Formula & Symmetry & System & expt. & Method & Calculated VBM–CBM gap [eV] \\
\hline
MgZnO2 & Cmmm & (100) facet, 15.5 Å thick film & Mg0.5Zn0.5O (alloy): band gap = 4.5 eV (film, metastable solid solution) & DFT-PBEsol & 0.00 \\
Cs2SiF6 & Fm-3m & - & - & DFT-PBEsol & 7.21 \\
3R-MoSe2 & - & two-dimensional (2D) nanosheet, 3 ML & MoSe2 (3-layer polytype, R3m): optical gap = 1.51 eV (nanostructure, 2 layers, photoluminescence) & DFT-HSE06 & 1.43 \\
GaAl2AsSb2 & P3m1 & (11-20) facet, 8.6 Å thick film & - & HSE06@PBE & 1.39 \\
Ag3VO4 & C2/c & - & - & DFT-HSE06 & 1.97 \\
HfPtSi2 & Pmn21 & (100) facet, 4.1 Å thick film & - & AM05 & 0.00 \\
HCdOCl & P63mc & (11-20) facet, 9.1 Å thick film & - & HSE06@PBE & 4.40 \\
BaCaHf2O6 & I-42m & - & - & DFT-HSE06 & 5.77 \\
Bi2Te2S & R-3m & two-dimensional (2D) nanosheet, 1 monolayer & bulk Bi2Te2S (R-3m): band gap = 0.22 eV (polycrystal, from the Seebeck coefficient against temperature) & r2SCAN+rVV10 & 1.25 \\
AgInCuSn & Pmn21 & (100) facet, 4.1 Å thick film & - & r2SCAN+rVV10 & 0.00 \\
GaBNP & R3m & (11-20) facet, 8.0 Å thick film & - & HSE06@PBE & 1.70 \\
GeSi5 & C2/m & - & - & DFT-PBEsol & 0.25 \\
Ga2TeSe & P-3m1 & two-dimensional (2D) nanosheet, 2 ML & GaTe0.5Se0.5 (alloy, monoclinic, C2/m): band gap = 1.8 eV (nanostructure, photoluminescence) & PBE0@PBE & 2.37 \\
Be2Si2AsP3 & Pm & - & - & rVV10 & 0.00 \\
Cd3ZnS4 & P-43m & - & - & HSE06@PBE & 2.31 \\
Na3LiBr4 & P-43m & - & - & r2SCAN+D3(BJ) & 4.96 \\
ScBiSb2Te6 & Pm & - & - & DFT-HSE06 & 0.78 \\
Sc3InN4 & C2/m & - & - & DFT-r2SCAN & 1.08 \\
BAs & P63/mmc & sheet, 2 layers & bulk BAs (cubic (zinc blende), F-43m): band gap = 1.82 eV (single crystal, 300 K, UV-visible absorption) & DFT-r2SCAN & 0.49 \\
In4GaP5 & Imm2 & - & Ga0.2In0.8P (alloy, F-43m): band gap = 1.54 eV (single crystal, 300 K, direct, absorption) & HSE06@PBE & 1.52 \\
NaSi2N3 & Cmc21 & (110) facet, 4.8 Å thick film & - & revTPSS & 2.94 \\
SnGe & R-3m & (0001) facet, 7.1 Å layer with hydrogen surface passivation & - & RPBE & 0.36 \\
YCuCoP2 & I-4m2 & - & - & DFT-PBEsol & 0.00 \\
Sb4SeS5 & Cm & sheet, 3 layers & - & PBE0@PBE & 0.94 \\
MoSeTe & R3m & two-dimensional (2D) nanosheet, 3 ML & - & HSE06@PBE & 0.75 \\
Ta2Ga3 & - & film with its surfaces parallel to the (100) planes, ~10 Å thick ({310} of the parent cubic lattice) & - & DFT-PBEsol & 0.00 \\
ZrTiSn2Se8 & P2/m & two-dimensional (2D) nanosheet, 2 ML & - & LDA (VWN) & 0.00 \\
GaBi & P4/nmm & (001) facet, 4.7 Å thick film & - & DFT-PBEsol & 0.00 \\
corundum-type Ga2O3 & - & (10-11) facet, 8.3 Å thick film & bulk Ga2O3 (α, corundum, R-3c): band gap = 5.1 eV & DFT-PBE & 2.03 \\
Cs3KNa4Se4 & P-43m & - & - & PBEsol+D3 & 1.60 \\
alpha-quartz SiO2 & P3221 & (0001) surface, 9.2 Å film & bulk SiO2 (quartz, P3121): band gap = 9.0 eV (approximate) & DFT-PBE & 3.57 \\
zinc-blende CdTe & F-43m & (110) surface, 11.4 Å film & bulk CdTe (β, F-43m): band gap = 1.44 eV (300 K) & vdW-DF & 1.51 \\